compound	symmetry	method	remark	highest Γ-point phonon frequency [cm⁻¹]	observed
C4H7NO4 (aspartic acid)	P21	r²SCAN+rVV10	without LO-TO splitting	3159	-
ZrTe5 (zirconium pentatelluride)	Cmcm	r²SCAN+rVV10	without LO-TO splitting	234	ZrTe5 (Cmcm): highest zone-centre phonon 235 cm⁻¹ (film, Raman)
BeZnSi2As4	I-4	r²SCAN	without LO-TO splitting	509	-
Rb2CrO4 (rubidium chromate)	Pnma	r²SCAN	without LO-TO splitting	967	-
La2MgPdO6	P21/c	r²SCAN	without LO-TO splitting	654	-
SrVTeO6	P-31c	r²SCAN	without LO-TO splitting	724	-
2H-CuFeO2	P63/mmc	r²SCAN+U	without LO-TO splitting	727	CuFeO2 (rhombohedral delafossite, R-3m): highest zone-centre phonon 692.3 cm⁻¹ (single crystal, Raman spectroscopy)
Sr3Al2P4	C2/c	r²SCAN	without LO-TO splitting	410	-